Calculated properties

## orthorhombic SrMg2O3 (space group Immm, no. 71), Cu_i
r²SCAN, against HSE06's band edges results
donor ionisation energy (EC − ED): 1.00 eV
deepest defect transition level, from the nearer of the VBM and CBM: 1.00 eV

## rhombohedral CaZrN2 (space group R-3m, no. 166)
r2SCAN results
heat of formation: -1.77 eV atom⁻¹

## hexagonal titanium diboride(10-11)
the study of adsorption in BEEF-vdW (on RPBE's structures) results
BEEF-vdW ensemble standard deviation of the CO adsorption energy: 0.17 eV

## hexagonal DyMn6Ge6 (space group P6/mmm, no. 191)
r2SCAN results
heat of formation: -0.29 eV atom⁻¹

## tetragonal SrPbS2 (space group P4/nmm, no. 129)
r2SCAN results
magnetization M: 0.00 μB/atom

## Li2HfSe3 (space group C2/m)
r²SCAN+rVV10 results
mass density: 5.89 g/cm^3
E_hull (compound itself excluded from the hull): -44 meV per atom
cohesive energy of the solid: 4.53 eV atom⁻¹

## Y7MgZr8N16 (space group P-1)
r2SCAN results
shear modulus of elasticity: 154 GPa
Young's modulus E: 371 GPa

## tetragonal HfVGe (space group I4/mmm, no. 139)
PBEsol results
bulk modulus: 167 GPa

## tetragonal Pt6GaGe(101) (space group I-42m, no. 121)
the study of adsorption in BEEF-vdW (on RPBE's structures) results
BEEF-vdW ensemble uncertainty in the O adsorption energy: 0.23 eV
BEEF-vdW ensemble standard deviation of the CO adsorption energy: 0.15 eV
σ_BEEF-vdW(ΔE_ads(O) − ΔE_ads(CO)): 0.27 eV

## cubic gadolinium oxyhydride (space group F-43m, no. 216)
PBEsol ΔSCF, scaled to measurement results
estimated position of the lowest-energy 4f–5d absorption of trivalent cerium: 2.57 eV

## tetragonal Y4BiTe3 (space group I4/mmm, no. 139)
r²SCAN+rVV10 results
magnetization M: 0.00 μB/atom

## rhombohedral TaCo3(0001) (space group R-3m, no. 166)
r2SCAN results
E_surf: 2.51 J/m^2